First-principles data

## monoclinic Ga$_{8}$ScBa in C2/m
SCAN results
remark: doubtful
DOS near E$_{F}$ (about ±0.2 eV): 0.357 states/eV per atom

## simple cubic germanium
GFN1-xTB (tight binding) results
VRH shear modulus G: 26.01 GPa
aggregate Young's modulus Y (VRH): 71.80 GPa
c$_{11}$: 145.5 GPa
c$_{12}$: 77.34 GPa
c$_{44}$: 21.69 GPa
experiment: Ge (Fd-3m): shear modulus 52 GPa (300 K); Ge (diamond, Fd-3m): Young's modulus 136 GPa (isotropic polycrystal average)

## cubic Sc$_{2}$MgO$_{4}$ in Fd$\bar{3}$m
PW91 results
formation energy from the elements: -3.39 eV/atom

## monoclinic W$_{4}$GeSi$_{7}$ in Pm
MACE-MPA-0 (machine-learned potential) results
atomic volume: 13.7 Å^3/atom

## L10 titanium aluminide, -1% uniaxial deformation along [100]
DFT (PBE) results
lowest ω$_{opt}$(Γ) (< 0 if imaginary): 261.3 1/cm

## trigonal TaNbSTe$_{3}$ in P3m1
rev-vdW-DF2 results
DOS near E$_{F}$ (about ±0.2 eV): 1.111 states/eV per atom

## Mo$_{2}$Se$_{3}$S, sheet
DFT (PBEsol) results
in-plane ⟨Y$_{2D}$⟩: 118.2 N/m

## trigonal Ti$_{3}$Sr$_{2}$BaO$_{9}$ in P$\bar{3}$m1, ε$_{biax}$ = -1% in the (11$\bar{2}$0) plane
DFT (PBEsol) results
atomic volume: 11.9 Å^3/atom

## B2 nickel beryllide
DFT (PBE) results
DOS near E$_{F}$ (about ±0.2 eV): 0.499 states/eV per atom
average v$_{F}$: 4.503 10⁵ m/s

## wurtzite aluminum phosphide in P6$_{3}$mc, shear strain of +3.38% between the [11$\bar{2}$0] and [0001] directions
TASK results
calculated electronic band gap: 2.89 eV
experiment: unstrained AlP (zinc blende, F-43m): band gap 2.43 eV (298 K)

## Ca2PbHf3O9 in P4/mmm
HSE06@PBE results
calculated electronic band gap: 4.21 eV

## orthorhombic Zr$_{2}$SrBaO$_{6}$ in Amm2, +2.4% equibiaxial strain in (100), other strain components zero
DFT (PBE) results
calculated electronic band gap: 3.26 eV

## monoclinic Cd$_{3}$MgS$_{4}$ in Pm
DFT (PBEsol) results
reciprocal of the direction-averaged inverse hole effective mass: 0.427 m_e

## trigonal Sn$_{2}$GeSi in P3m1, ε$_{biax}$ = +1.5% in the (0001) plane
PET-OMAD-S (machine-learned potential) results
remark: without LO-TO splitting
top zone-centre optical mode: 317 1/cm

## α-quartz BeF2 in P3121
DFT (PBE) results
lowest ω$_{opt}$(Γ) (< 0 if imaginary): 85.36 1/cm
average high-frequency dielectric constant: 1.788
mean long-wavelength refractive index: 1.337
n$_{e}$ − n$_{o}$: 0.003
experiment: BeF2 (amorphous): refractive index 1.275 (at 589 nm)

## SnGeSeTe, sheet, uniaxially strained by +3% along a shortest lattice vector, transverse dimensions unchanged
HSE06@PBE results
calculated smallest valence-to-conduction band gap at the same k-point: 1.213 eV

## molybdenum dibromide dioxide, sheet
optB88-vdW results
electron affinity: 5.91 eV

## hexagonal GaB$_{5}$N$_{3}$Sb$_{3}$ in P$\bar{6}$m2
r²SCAN+rVV10 results
DOS near E$_{F}$ (about ±0.4 eV): 0.205 states/eV per atom

## monoclinic PtTaSe$_{4}$ in P2/m, pressure: 2 GPa
PBE+D3(BJ) results
a-axis lattice constant: 5.578 angstrom
b-axis length: 3.602 angstrom
lattice constant c: 6.210 angstrom
density: 9.210 g/cm^3
nearest-neighbor distance averaged over all atoms: 2.549 angstrom
shortest Ta–X distance (X in the first shell): 2.554 angstrom

## rhombohedral cadmium chloride in R$\bar{3}$m
MACE-MPA-0+D3(BJ) (machine-learned potential) results
atomic volume: 24.7 Å^3/atom
experiment: volume 24.94 Å³/atom (diffraction)

## ScNbO4 in P-4m2, at 6 GPa
DFT (PBEsol) results
a-axis lattice constant: 3.456 angstrom
lattice constant c: 5.079 angstrom
density: 5.526 g/cm^3
nearest-neighbor distance averaged over all atoms: 2.000 angstrom
shortest O–X distance (X in the first shell): 1.965 angstrom
distance from O to its farthest first-shell neighbor: 2.034 angstrom

## Heusler AlRu$_{2}$Nb, pressure: 1.5 GPa
DFT (PBEsol) results
calculated electronic band gap: 0.00 eV

## hexagonal AlGaN$_{2}$ in P$\bar{6}$m2
rSCAN results
conduction-band effective mass: 0.23 m_e

## triclinic V$_{4}$TbBa$_{5}$O$_{15}$ in P1
PBE+U results
atomic volume: 13.8 Å^3/atom